Simulation summary

formula, symmetry, case, experimental value, theory, remark, result
1T-VSe2, P-3m1, -, -, r2SCAN+rVV10, -, V spin moment 1.23 μB
Os2Si3, "Pbcn, orthorhombic", -, volume = 13.74 Å³/atom (diffraction), RPBE, -, average volume per atom 14 A^3/atom
CaFeSi2O6, "C2/c, monoclinic", -, -, rev-vdW-DF2, -, magnetization M 0.4 μB per atom
D023 HfAl3, -, -, -, r2SCAN, -, average volume per atom 17 A^3/atom
hcp Dy, P63/mmc, -, "C33 = 78.6 GPa (hexagonal, single crystal, 298 K), C44 = 24.7 GPa (single crystal, 300 K), C66 = 26.4 GPa (hexagonal, single crystal, 4.2 K)", revPBE, -, C33 80.4 GPa; C44 25.4 GPa; C66 25.8 GPa
Ba4Ag3Ge20, "Pm-3n, cubic", -, -, r2SCAN+rVV10, -, cohesion energy 4.00 eV per atom
LiNb3O8, "P2_1/c, monoclinic", -, -, r2SCAN0, "of the electrons alone, at long wavelengths", optical index n 2.13; optical anisotropy Δn 0.0862
paraelectric SbSI, Pnma, -, "SbSI (phase not stated): formation enthalpy = -25.4 kcal/mol, or -0.367 eV/atom (vapour pressure measurement)", LAK, -, formation energy from the elements -0.3 eV per atom
Na2Ti2As2O, "I4/mmm, tetragonal", -, "a = 4.081, c = 15.331 Å (anti-K2NiF4 type, 310 K, powder neutron diffraction)", r2SCANh, -, a 4.062 Å; unit-cell edge length c 15.207 Å
CdO, "Fm-3m, cubic", -, "formation enthalpy = -60.86 kcal/mol, or -1.32 eV/atom (cubic, 298 K)", HSE06, -, formation energy from the elements -1.0 eV per atom
LiEuPSe4, "Ama2, orthorhombic", -, -, LAK, -, Eu spin moment 6.89 μB
orthorhombic GeS2, -, -, "a = 11.66, b = 22.34, c = 6.86 Å (diffraction, on the paper's own axes)", revTPSS, it relaxed far from the starting structure, a 10.888 Å; b lattice parameter 22.764 Å; unit-cell edge length c 8.384 Å
Tl2Cu2SnS4, "Ibam, orthorhombic", -, "volume = 22.58 Å³/atom (175 K, diffraction)", BLYP, -, average volume per atom 26 A^3/atom
triclinic TlSbS2, -, -, "a = 6.123, b = 6.293, c = 11.838 Å (on the paper's own axes)", r2SCANh, -, a 6.257 Å; b lattice parameter 6.466 Å; unit-cell edge length c 11.845 Å; α 101.04 deg; interaxial angle β 97.61 deg; lattice angle γ 104.01 deg
alpha-Sb5O7I, -, -, -, SCAN, -, a 6.844 Å; b lattice parameter 12.834 Å; unit-cell edge length c 13.596 Å; interaxial angle β 121.02 deg
1T-NiTe2, P-3m1, -, -, AM05, -, longitudinal sound velocity 3.56 km s⁻¹; transverse elastic wave velocity 1.96 km s⁻¹; Debye temperature θD 227 K
defect chalcopyrite HgGa2S4, "I-4, tetragonal", -, -, r2SCAN-L, -, formation energy from the elements -0.6 eV per atom
T′-Nd2CuO4, -, on the r2SCAN structure, -, r2SCAN with independent particles and r2SCAN's gap, at long wavelengths, optical index n 2.70; optical anisotropy Δn 0.847
GdB6, Pm-3m, -, "ordered moment = 6.9 μB (for Gd, by neutron diffraction)", vdW-DF3-opt2, -, Gd spin moment 6.77 μB
La2ZrS5, "Pnma, orthorhombic", -, "volume = 21.71 Å³/atom (100 K, diffraction)", revPBE+D3, -, average volume per atom 21 A^3/atom
BaEu2ZnO5, "Pnma, orthorhombic", -, -, PBEsol+U, "on the crystal relaxed again in that, with a U of 8.8 eV on Eu", electronic dielectric constant 4.81
BaEr2ZnO5, "Pnma, orthorhombic", -, "a = 12.303, b = 5.697, c = 7.048 Å (diffraction, on the paper's own axes)", HSE06+D3, -, a 12.104 Å; b lattice parameter 5.608 Å; unit-cell edge length c 6.933 Å
rock-salt YbSe, "Fm-3m, cubic", -, "bulk modulus = 61 GPa (powder, high-pressure X-ray diffraction)", "r2SCAN+rVV10, Reuss's bound at 300 K", -, K0 57 GPa
tarapacaite (K2CrO4), -, -, "refractive index = 1.722 (tarapacaite, α, orthorhombic, single crystal, at 589 nm)", HSE06, "of the electrons alone, at long wavelengths", optical index n 1.59; optical anisotropy Δn 0.0163